Compound, Space group, Case, Functional, Remark, Result, lab value
BaTiO3, Amm2, +1% biaxial strain in the (001) plane, DFT-PBEsol, -, calculated min. direct gap 2.377 eV, "unstrained BaTiO3 (tetragonal, P4mm): smallest direct gap 3.05 eV (single crystal, 298 K, from k^2 extrapolation, optical absorption edge)"
As₂Te₃, -, two-dimensional crystal, RPBE+D3, -, ionization potential (IP) 4.69 eV, -
manganese telluride MnTe, "Fm3̄m, No. 225", +1.5% biaxial (111) strain at constant perpendicular cell length, RPBE, not the ground state, magnetic moment 2.42 μB/atom, -
ThNi2, P6/mmm, -, PET-OMat-S (machine-learned potential), -, lowest optical phonon frequency at Γ (imaginary shown as negative) 87.51 1/cm, -
indium gallium nitride In₂GaN₃, "I4/mmm, No. 139", same cell size and shape as Sc₂GaN₃, WC, -, effective mass of electrons 0.26 m₀, -
ordered AlP₀.₇₅As₀.₂₅, "I4̄2m, No. 121", -0.5% isotropic strain within the (001) plane, DFT-PBEsol, -, average volume per atom 20.9 A^3/atom, -
ordered GeSe₀.₅Te₀.₅, -, two-dimensional crystal, PBE0@PBE, -, E_vac − E_CBM 3.05 eV, -
scandium aluminum phosphide Sc₂AlP₃, "P6̄m2, No. 187", at a pressure of 7.5 GPa, DFT-PBEsol, -, average volume per atom 16.7 A^3/atom, -
2H-GaS, -, +1% isotropic strain within the (0001) plane, r2SCAN+D3(BJ), -, calculated band-gap energy 1.76 eV, "unstrained GaS (hexagonal, P63/mmc): band gap 2.59 eV (indirect)"
ordered EuS₀.₅Te₀.₅, "P4/mmm, No. 123", -, TPSS, -, magnetic moment 3.49 μB/atom, -
hafnium tantalum nitride HfTaN₂, "P3̄m1, No. 164", -, rev-vdW-DF2, -, average volume per atom 11.3 A^3/atom, -
hexagonal close-packed Rh, -, uniaxial strain ∥ [0001]: +1%, PET-OMAD-S (machine-learned potential), -, average volume per atom 13.5 A^3/atom, unstrained Rh (Fm-3m): volume 13.75 Å³/atom (diffraction)
magnesium zinc tin oxide Mg₃ZnSn₂O₈, "R3̄m, No. 166", -, AM05, -, effective mass of electrons 0.23 m₀, -
MgMn₆Sn₆ intermetallic, "P6/mmm, No. 191", FM state, DFT-PBEsol, -, magnetic moment 1.03 μB/atom, -
Ca₄PSbO, "I4mm, No. 107", +0.8% isotropic strain within the (001) plane, DFT-PBEsol, -, average volume per atom 23.5 A^3/atom, -
Hf₄Zr₂C₃N₃, "Cm, No. 8", +1.2% isotropic strain within the (010) plane, DFT-PBE, -, calculated band-gap energy 0.00 eV, -
tungsten titanium vanadium sulfide WTi₂VS₈, "Cmm2, No. 35", +3.6% isotropic strain within the (001) plane, DFT (r2SCAN), -, calculated band-gap energy 0.00 eV, -
CdAl intermetallic, "Fd3̄m, No. 227", -, DFT-PBEsol, -, unit cell dimension a 6.809 Å; crystal density 5.865 g/cm³; mean distance to the closest neighbouring atom 2.949 Å; smallest separation between any cadmium atom and another atom 2.949 Å, -
La₂Cr₂GeO₉, "C2/m, No. 12", -, PBE+U, -, magnetic moment 0.29 μB/atom, -
rock-salt ZnO, "Fm3̄m, No. 225", -, DFT-PBE, -, unit cell dimension a 4.338 Å; crystal density 6.620 g/cm³; mean distance to the closest neighbouring atom 2.169 Å; smallest first-neighbour distance of zinc 2.169 Å; largest Zn–ligand distance in the first coordination shell 2.169 Å, "a = 4.28 Å (rock salt, high-pressure allotrope), density 6.91 g/cm³ (rock salt)"
Ca₃P₂As₄I₄, "P3m1, No. 156", -, DFT-PBEsol, doubtful: it includes the strain energy of another functional's geometry, E_f -0.30 eV atom⁻¹, -
gamma-CuTi-type ZrAg, -, -, EAM (force field), doubtful: it relaxed to a cell whose proportions differ from the given one's by over 8%, average volume per atom 20.4 A^3/atom, volume 19.85 Å³/atom (diffraction)
Ba2SnGeF12, C2/m, -, BLYP, -, effective mass of electrons 0.80 m₀, -
titanium tungsten carbide TiWC₂, "R3̄m, No. 166", -, DFT (LDA), -, crystal density 10.81 g/cm³; mean distance to the closest neighbouring atom 2.138 Å; unit cell dimension a 3.024 Å; lattice parameter c 14.89 Å; ⟨d⟩ from the Ti site to its 6 NNs 2.134 Å, -
ScBN₂, "P4/mmm, No. 123", -, PET-MAD-S 1.6 (machine-learned potential), -, average volume per atom 9.4 A^3/atom, -
GaSe, -, sheet, r2SCAN+D3(BJ)-ATM, -, E_vac − E_CBM 3.49 eV, -
matlockite (PbFCl), "P4/nmm, No. 129", -1% isotropic strain within the (100) plane, DFT-PBEsol, -, lattice parameter c 7.121 Å; crystal density 7.369 g/cm³; mean distance to the closest neighbouring atom 2.688 Å; smallest first-neighbour distance of chlorine 3.057 Å; largest Cl–ligand distance in the first coordination shell 3.556 Å; ε_zz (z normal to the (100) plane) 1.063 %, "unstrained PbFCl (matlockite, P4/nmm): a = 4.106, c = 7.23 Å, density 7.05 g/cm³"
lead tin sulfide PbSnS₃, "R3m, No. 160", -, PET-OMat-S (machine-learned potential), doubtful: it includes the strain energy of another functional's geometry, E_f -0.34 eV atom⁻¹, -
ordered InTe₀.₅Se₀.₅, "P4/mmm, No. 123", at a pressure of 3 GPa, DFT (r2SCAN), -, unit cell dimension a 3.644 Å; lattice parameter c 7.447 Å; crystal density 7.323 g/cm³; mean distance to the closest neighbouring atom 3.143 Å; smallest first-neighbour distance of indium 3.106 Å; largest In–ligand distance in the first coordination shell 3.644 Å, -
rock-salt GeTe, -, -, DFT (r2SCAN), -, isotropic shear modulus μ (Hill approximation) 45.66 GPa; isotropic Young's modulus in the Voigt–Reuss–Hill (VRH) scheme 106.1 GPa; elastic stiffness coefficient c11 160.3 GPa; elastic stiffness coefficient c12 -1.77 GPa; elastic stiffness coefficient c44 30.48 GPa, "GeTe (R3m): shear modulus 20 GPa (resonant ultrasound spectroscopy at room temperature), Young's modulus 50.9 GPa (resonant ultrasound spectroscopy at room temperature)"
alpha-LiAlO₂, "R3̄m, No. 166", -, SevenNet-0 (machine-learned potential), -, average volume per atom 8.3 A^3/atom, LiAlO2 (P41212): volume 10.52 Å³/atom (diffraction)
Al₄GeO₈, "C2/m, No. 12", -, hybrid DFT (HSE06), -, calculated band-gap energy 5.94 eV, -